Calculated properties

Crystal & Space group & Case & observed & Method & Remark & Result \\
\hline
orthorhombic elemental selenium & P2₁2₁2₁ & neutral selenium interstitial (Seᵢ), 32-atom cell & undoped Se (grey (trigonal), P3121): band gap 1.8 eV & HSE06+D3(BJ) & - & calculated largest energy gap near the Fermi level 2.051 eV; calculated HOMO-LUMO gap 2.051 eV \\
monoclinic AlWO₄ & C2/m & substitutional germanium impurity at the aluminum site (GeAl), 1 in 6 & - & DFT-HSE06 & doubtful: two programs disagree under PBEsol & calculated largest energy gap near the Fermi level 1.125 eV; M_tot per cell 1 μ_B \\
perovskite yttrium orthoscandate & - & substitutional lanthanum impurity at the scandium site (LaSc), 12.5% La & YScO3 (phase not stated): band gap 5.8 eV (film, co-sputtered on Ge) & DD-RSH-CAM & - & calculated largest energy gap near the Fermi level 7.417 eV; calculated HOMO-LUMO gap 7.417 eV \\
3R β-CuCNS & R3m & substitutional nickel impurity at the copper site (NiCu), 1 in 8 & undoped CuCNS (beta, hexagonal (rhombohedral), R3m): band gap 3.6 eV (powder, UV-visible absorption) & DD-RSH-CAM & doubtful & calculated largest energy gap near the Fermi level 2.749 eV \\
2H-tungsten(IV) selenide & P6₃/mmc & - & band gap 1.3 eV (2H, time-resolved ARPES) & HSE06+D3(BJ) & - & calculated largest energy gap near the Fermi level 1.464 eV; calculated HOMO-LUMO gap 1.464 eV \\
rhombohedral AlGa₆P₆As & R3m & substitutional mercury impurity at the gallium site (HgGa) (site 3 of 6), 1 in 18 & - & DFT-HSE06 & - & calculated largest energy gap near the Fermi level 1.749 eV; calculated HOMO-LUMO gap 0.000 eV \\
alpha-PbO2-type SnO2 & Pbcn & Ca substituting for Sn, 1 in 8 & SnO2 (Pbcn): band gap 3.74 eV (film, optical transmission) & DFT-PBEsol & - & calculated largest energy gap near the Fermi level 1.450 eV; calculated HOMO-LUMO gap 0.000 eV \\
orthorhombic ordered CdS₀.₅Se₀.₅ & I2₁2₁2₁ & substitutional bismuth impurity at the sulfur site (BiS) (site 1 of 2), 1 in 8 & - & DFT-r2SCAN & - & calculated largest energy gap near the Fermi level 0.230 eV; calculated HOMO-LUMO gap 0.000 eV \\
BeZnI4 & C2 & - & - & HSE06+D3 & - & calculated largest energy gap near the Fermi level 4.165 eV; calculated HOMO-LUMO gap 4.165 eV \\
Y2GeO5 & C2/c & Co substituting for Ge, 1 in 4 & - & GW (G0W0 from r2SCAN) & doubtful & calculated largest energy gap near the Fermi level 3.654 eV \\
orthorhombic AlIn₅P₄Sb₂ & Pmm2 & neutral missing phosphorus atom (VP) (site 1 of 3), 24-atom cell & - & DFT-HSE06 & - & calculated largest energy gap near the Fermi level 0.223 eV; calculated HOMO-LUMO gap 0.000 eV \\
Zn8S3Te5 & Pm & - & - & DFT-r2SCAN & - & calculated largest energy gap near the Fermi level 0.988 eV; calculated HOMO-LUMO gap 0.988 eV \\
tetragonal ordered In₀.₈Al₀.₂P₀.₂As₀.₈ & I4̄m2 & substitutional germanium impurity at the arsenic site (GeAs) (next to 2 Al and 2 In), 1 in 12 & - & EV93 & - & calculated largest energy gap near the Fermi level 0.605 eV; calculated HOMO-LUMO gap 0.000 eV \\
rhombohedral AuBa₂O₂Cl & R3̄m & substitutional bromine impurity at the chlorine site (BrCl), 1 in 7 & - & DFT-HSE06 & - & calculated largest energy gap near the Fermi level 3.625 eV; calculated HOMO-LUMO gap 3.625 eV \\
tetragonal ordered YSc₂.₅In₀.₅N₄ & P4/mmm & - & - & r2SCANh & - & calculated largest energy gap near the Fermi level 1.224 eV; calculated HOMO-LUMO gap 1.224 eV \\
Cs2Sr2AsSb & P4mm & neutral Cs vacancy (14-fold site), 24-atom cell & - & r2SCAN+rVV10 & - & calculated largest energy gap near the Fermi level 1.605 eV; calculated HOMO-LUMO gap 0.000 eV \\